Calculated properties

SrS (Pm-3m), at 4.5 GPa
functional: HSE06 hybrid DFT
V/N: 22.6 Å3/atom
measured: SrS (Fm-3m) at ambient pressure: volume 27.26 Å³/atom (diffraction)

ScAg2O4 (I41/a), +1% biaxial strain in the (001) plane
functional: PET-OMat-S (machine-learned potential)
V/N: 12.0 Å3/atom

HfPd2In (P4/mmm)
functional: r2SCAN meta-GGA
V/N: 17.7 Å3/atom

Ta2TiSiC4 (P3m1), P3m1 order with 20% unlike pairs
functional: GGA-PBEsol
V/N: 12.7 Å3/atom

InGa3Al4N8 (R3m)
functional: r2SCAN meta-GGA
V/N: 11.4 Å3/atom

RaAs2O6 (P-31m), +0.8% uniaxial strain along [1-100]
functional: HSE06 hybrid DFT
V/N: 14.0 Å3/atom

Sn4C2TeSe (P-6m2), at 6 GPa
functional: GGA-PBEsol
V/N: 18.6 Å3/atom

W2MoSiC4 (P3m1), -3% biaxial strain in the (0001) plane
functional: PET-OMat-S (machine-learned potential)
V/N: 11.8 Å3/atom